crystal & symmetry & system & functional & calculated smallest direct gap [eV] & measured \\
\hline
InBN2 & R3m & at 8 GPa & PBE & 0.819 & - \\
cubic strontium titanium oxide & - & constrained to the BaTiO$_3$ lattice & GW (G₀W₀@LDA) & 3.541 & unstrained SrTiO3 (cubic perovskite, Pm-3m): smallest direct gap 3.77 eV (single crystal, 300 K, spectroscopic ellipsometry) \\
HfGeO$_4$ (hafnium germanate) & P-42$_1$m & - & HSE06+D3(BJ) & 4.390 & - \\
cubic boron phosphide & - & -0.5% uniaxial strain parallel to [111] & PBEsol & 3.321 & BP (F-43m): smallest direct gap 4.25 eV (film, photo- and electroreflectance) \\
MgPbSSe & R3m & pressure: 6 GPa & PBE & 2.358 & - \\
Zr3HfO8 & P-4m2 & +0.75% biaxial strain in the (001) plane & HSE06@PBE & 6.122 & - \\
BiScO3 & Pm-3m & - & HSE06 & 2.168 & - \\
BiLaO$_6$Ti & P312 & - & RPBE & 1.918 & - \\
ZrTiO$_4$ (zirconium titanate) & P-4m2 & pressure: 6 GPa & HSE06 & 4.070 & ZrTiO4 (alloy, Pbcn) at ambient pressure: band gap 3.65 eV (diffuse reflectance at room temperature) \\
O$_6$PbSrTi$_2$ & P4/mmm & pressure: 5 GPa & HSE06 & 2.750 & - \\
Ga$_2$InO$_6$Sc & P-3m1 & - & r²SCAN & 2.935 & - \\
GeO$_8$Si$_3$ & C2/m & (001)-plane biaxial strain: -0.8% & HSE06@PBE & 6.090 & - \\